DFT results

Crystal & Space group & Case & Theory & Remark & Calculated direct gap E$_{g}$,dir [eV] & observed \\
\hline
Si$_{3}$As$_{4}$ & #215 & - & DFT (LDA) & - & 0.442 & - \\
Ga3AlP4 & Amm2 & +0.75% biaxial strain in the (001) plane & GLLB-SC & - & 2.508 & - \\
anatase-type SnO2 & I41/amd & -1.5% biaxial strain in the (100) plane & GW (G0W0 from PBE) & - & 3.807 & unstrained SnO2 (rutile, P42/mnm): band gap = 3.59 eV \\
ordered Mg$_{0.5}$Cd$_{0.5}$SnO$_{3}$ & #146 & - & DFT-r2SCAN & - & 2.281 & - \\
MnSiN$_{2}$ & #33 & (010)-plane biaxial strain: +1% & RPBE & - & 1.818 & - \\
ordered CdSe$_{0.5}$S$_{0.5}$ & #115 & under uniaxial strain of +2% in the [100] direction, other dimensions fixed & DFT-r2SCAN & - & 1.172 & - \\
B1 ZnO & - & - & GW (G0W0 from PBE) & - & 2.972 & ZnO (P63mc): band gap = 3.44 eV (0 K) \\
Pb2SSe & P4/mmm & - & rev-vdW-DF2 & - & 0.268 & PbS0.5Se0.5 (alloy, Fm-3m): band gap = 0.33 eV (300 K) \\
GaAl7P8 & Pm & - & DFT-HSE06 & - & 2.598 & - \\
Sb$_{4}$Se$_{3}$SI$_{4}$ & #6 & under uniaxial strain of +2% in the [100] direction, other dimensions fixed & DFT (LDA) & - & 1.305 & - \\
InAlP2 & P3m1 & +0.5% biaxial strain in the (0001) plane & GW (G0W0 from PBE) & - & 1.917 & In0.5Al0.5P (zincblende random alloy, F-43m): smallest direct gap = 2.6 eV (film, low-temperature optical absorption) \\
O3-NaCoO2 & R-3m & - & vdW-DF2 & - & 0.976 & - \\
alpha-Ga2O3 & R-3c & - & WC & - & 2.908 & smallest direct gap = 5.3 eV (α (corundum)) \\
alpha-WO$_{3}$ & #129 & - & DFT-r2SCAN & - & 0.943 & WO3 (P21/c): smallest direct gap = 3.5 eV (direct optical gap, photoelectrochemical) \\
GaS & - & sheet, +2.4% biaxial strain in its plane & PBE0 & - & 3.342 & - \\
YScInN$_{3}$ & #44 & - & DFT-r2SCAN & - & 1.965 & - \\
CsSrCl$_{3}$ & #63 & (100)-plane biaxial strain: +0.75% & DFT-PBEsol & - & 5.282 & - \\
ordered In$_{2}$S$_{2.5}$Se$_{0.5}$ & #5 & under an applied pressure of 4 GPa & HSE06@PBE & - & 1.306 & - \\
HfZrS2Se2 & P-3m1 & +1% uniaxial strain along [1-100] & HSE06@PBE & - & 1.673 & - \\
As$_{2}$Se$_{3}$ & - & nanosheet, lattice fixed to that of As$_{2}$S$_{3}$ & PBEsol+D3 & - & 1.412 & - \\
ordered Si$_{0.5}$Ge$_{0.5}$ & #25 & - & PBE+SOC & - & 0.634 & - \\
PbSnSSe & #187 & - & r2SCAN+rVV10 & - & 0.929 & - \\
ordered Sn$_{0.0625}$Si$_{0.25}$Ge$_{0.6875}$ & #6 & (010)-plane biaxial strain: +2% & DFT-r2SCAN & doubtful: the gap is so narrow that the bands may be crossed or inverted & 0.027 & - \\
MgCl2 & P42/mnm & - & DFT-PBEsol & - & 4.575 & MgCl2 (R-3m): band gap = 9.2 eV \\